Computed values

With LDA, we obtain for hexagonal WSi2 (P6422) an average volume per atom of 13.2 Å3/atom. As measured, WSi2 (I4/mmm) has a volume of 13.48 Å³/atom (diffraction).
Calculations on cubic ordered Mg<sub>0.75</sub>Zn<sub>0.25</sub>O (Pm-3m, No. 221) with HSE06@PBE yield a calculated E<sub>g</sub> of 4.01 eV.